Calculated properties

Compound & Space group & Functional & Result & observed \\
\hline
AlCu & Pmmn & DFT (PBEsol) & cell volume per atom 13 Å3/atom & AlCu (C2/m): volume = 14.03 Å³/atom (diffraction) \\
rammelsbergite (NiAs2) & Pnnm & DFT (r2SCAN) & electronic density of states near the Fermi level (within about 0.2 eV) 0.375 states/eV per atom & - \\